First-principles data

| compound | symmetry | system | theory | remark | result | measured |
|---|---|---|---|---|---|---|
| CaInO2 | P4/mmm | - | DFT-r2SCAN | - | atomic volume 14.3 A^3/atom | - |
| Si2OS3 | P-4n2 | - | DFT-r2SCAN | - | density 2.07 g cm⁻³; decomposition energy (negative if stable) 39 meV/atom; cohesive energy of the solid 4.79 eV/atom | - |
| LiPd2As | Fm-3m | - | DFT-PBEsol | - | bulk modulus 127 GPa | - |
| ordered RbGa0.5Al0.5Sn2 | C2 | - | DFT-HSE06 | - | calculated direct gap Eg^dir 0.93 eV | - |
| C15 ZrV2 | Fd-3m | - | DFT-PBEsol | - | formation energy 0.04 eV/atom | - |
| TmBN2 | R-3m | - | DFT-r2SCAN | 4f levels left out | calculated energy gap 3.28 eV | - |
| ordered Ta0.5Nb0.5O | R-3m | - | DFT-r2SCAN | - | formation energy -2.20 eV/atom | - |
| α1-chromium(II) diphosphate | - | - | Boltzmann equation in r2SCAN+U | - | proportion of κ_lat due to intermode phonon tunnelling at 300 K (Boltzmann transport, r²SCAN+U) 34.24 %; mean relative phonon linewidth at 300 K (BTE, r2SCAN+U) 3.30 % | - |
| PdAsSe | Pbcn | - | r2SCAN+rVV10 | - | density 6.80 g cm⁻³; decomposition energy (negative if stable) 52 meV/atom; cohesive energy of the solid 3.75 eV/atom | PdAsSe (kalungaite, Pa-3): density 7.59 g/cm³ (calculated from X-ray cell, natural mineral) |
| Ni2Be3Si(0001) | R-3m | ISPIN = 1 | DFT-r2SCAN | - | γ_surf 1.59 J/m² | - |
| MgGaAsS | R3m | - | HSE06 with spin-orbit coupling where it matters, at 300 K | - | electron density-of-states effective mass (HSE06) 0.12 m₀ | - |
| ilmenite-type NiMnO3 | R-3 | - | r2SCAN+U | - | total magnetic moment per atom 0.20 μ_B/atom | saturation moment per atom 0.088 μB (298 K, room temperature, not ground state) |
| PdO2 (palladium dioxide) | P-3m1 | carriers: holes | a thermal average over PBEsol's bands (fitted to HSE06's) | - | hole conductivity effective mass (HSE06 bands) 2.371 m₀ | - |
| TlAlGeSiO6(101) | I4_1/a | - | DFT-r2SCAN | - | γ_surf 0.86 J/m² | - |
| inverse Heusler Fe2CoGa(331) | - | - | DFT-r2SCAN | - | γ_surf 2.12 J/m² | - |
| AlSeBr | R3m | - | r2SCAN+rVV10 | - | formation energy -1.12 eV/atom | - |
| hexagonal PtPb | - | - | DFT-r2SCAN | - | atomic volume 22.3 A^3/atom | volume 21.49 Å³/atom (diffraction) |
| Ag6Cd3Sb4Se9S3 | R3 | temperature: 300 | DFT-r2SCAN | - | c-axis lattice thermal conductivity at 300 K from the Boltzmann transport equation with r2SCAN 0.34 W/mK | - |
| BaTeF | P4/nmm | - | r2SCAN, for the best-conducting or the mean polarisation | - | lowest plasmon energy for the most conductive or the average polarisation 3.12 eV | - |
| Ag3Ge15O26 | Pm | - | DFT-r2SCAN | - | atomic volume 10.8 A^3/atom | - |
| Tl2Ni2O7 | C2 | - | r2SCAN+U | - | bulk modulus 67 GPa | - |
| SrPo3 | C2/m | - | DFT-r2SCAN | - | density 7.00 g cm⁻³; decomposition energy (negative if stable) 120 meV/atom; DOS at the Fermi level 0.09 per eV per atom | - |
| ordered Rb0.5K0.5Ni2CoO6 | C2/m | - | r2SCAN+U | - | density 4.22 g cm⁻³; decomposition energy (negative if stable) 0 meV/atom | - |
| ordered LiIn0.5Ga0.5Te2 | I-4 | - | r2SCAN+rVV10 with the gap of HSE06, with independent particles | - | Im(ñ) of the film at 248 nm 1.54; refractive index n of the film at 248 nm 2.73 | - |